Task: estimate the DFT (r2SCAN) result for rock-salt calcium telluride (space group Fm-3m, no. 225) (ε_biax = +2% in the (001) plane, all other strains zero).
Answer: theoretical minimum direct band gap 3.067 eV

Q: What does HSE06@PBE give for KTaO3 (space group Pm-3m) (+1% biaxial strain in the (001) plane)?
A: The theoretical energy gap is 3.87 eV.
As measured, KTaO3 (Pm-3m) has a band gap of 3.6 eV (n-type).

Q: What does PET-MAD-S 1.6+D3(BJ) (machine-learned potential) give for AlN (aluminum nitride) (+2% equibiaxial strain in (0001))?
A: The energy difference ΔE with respect to the unstrained lattice is 10.94 meV atom⁻¹ and the mean biaxial stress (tension positive) is 8.184 GPa.

Q: What does DFT (PBEsol) give for CaZn2Sb2 (calcium zinc antimonide) (space group P-3m1, no. 164) (remark: without LO-TO splitting)?
A: The highest-frequency Γ mode without LO–TO splitting is 185 cm-1.

Task: estimate the PET-MAD-S 1.6 (machine-learned potential) result for wurtzite boron nitride.
Answer: Voigt–Reuss–Hill shear modulus 376.0 GPa, Young's modulus (Voigt–Reuss–Hill average) 839.3 GPa, single-crystal elastic constant C11 913.7 GPa, single-crystal elastic constant C12 126.6 GPa, single-crystal elastic constant C13 44.53 GPa and single-crystal elastic constant C33 1022 GPa
Experiment gives BN (cubic, F-43m) a shear modulus of 405 GPa (polycrystal, 298 K, binderless sintered, grain size 2-12 um). Experiment gives BN (phase not stated) a Young's modulus of 85.91 GPa (ceramic, 296 K, hot-pressed, parallel orientation).

Task: estimate the DFT (PBE) result for akimotoite (magnesium metasilicate) (space group R-3, no. 148) (remark: doubtful: it includes the strain energy of another functional's geometry).
Answer: heat of formation -2.64 eV/atom
Experiment gives it a formation enthalpy of -1486.6 kJ/mol (ilmenite, 298.15 K).

Task: estimate the PET-OMAD-S (machine-learned potential) result for ordered Ta0.5Nb0.5W (space group Pmmm, no. 47).
Answer: bulk modulus K 224 GPa

Q: What does DFT (PBEsol) give for Mo (molybdenum) (at 5 gigapascals)?
A: The density of electronic states g(E) within roughly 0.2 eV on either side of the Fermi level is 0.615 states/eV per atom, the average electron speed at the Fermi level is 8.130 10⁵ m/s, the Voigt–Reuss–Hill shear modulus is 131.6 GPa, the Young's modulus (Voigt–Reuss–Hill average) is 344.8 GPa, the single-crystal elastic constant C11 is 524.9 GPa and the single-crystal elastic constant C12 is 191.1 GPa.
Measurements on Mo (Im-3m) at ambient pressure find a Young's modulus of 325 GPa (293 K). Measurements on Mo (bcc, Im-3m) at ambient pressure find a shear modulus of 116 GPa and a C11 of 450 GPa. Measurements on Mo (cubic, Im-3m) at ambient pressure find a C12 of 172 GPa (single crystal, 298 K, adiabatic).

Q: What does DFT (LDA) give for marcasite iron disulfide (space group Pnnm, no. 58) (at 10 gigapascals)?
A: The directionally averaged hole effective mass (harmonic mean) is 0.634 m0.

Q: What does DFT (PBEsol) give for intermetallic Li2AgPb (space group F-43m, no. 216)?
A: The bulk modulus K is 48 GPa.

Q: What does DFT (PBE) give for AlB2-type zirconium diboride (space group P6/mmm, no. 191)?
A: The average volume per atom is 10.3 Å³ per atom.
In experiments on it, the volume is 10.18 Å³/atom (diffraction).

Task: estimate the MEAM (force field) result for alpha-Ti (space group P63/mmc).
Answer: average volume per atom 17.6 Å³ per atom
When it is measured, the volume is 17.66 Å³/atom (diffraction).

Task: estimate the DFT (r2SCAN) result for hcp Re (space group P63/mmc) (+2.4% biaxial strain in the (0001) plane).
Answer: theoretical energy gap 0.00 eV
When unstrained Re (P63/mmc) is measured, the band gap is 0 eV (a metal, no gap).

Q: What does DFT (PBEsol) give for InAl2P2As (space group I-4m2)?
A: The average volume per atom is 22.8 Å³ per atom.

Task: estimate the HSE06@PBE result for BeTe (beryllium telluride) (space group F-43m, no. 216) (ε_biax = +2.25% in the (001) plane, all other strains zero).
Answer: theoretical energy gap 2.51 eV
As measured, unstrained BeTe (F-43m) has a band gap of 2.8 eV.

Task: estimate the DFT (PBEsol) result for Cs4HF3 (space group Pm-3m, no. 221).
Answer: aggregate compressional wave velocity V_P 2.779 km/s, transverse sound velocity v_t of the polycrystalline aggregate 1.506 km/s and elastic-constant Debye temperature T_D 166.7 K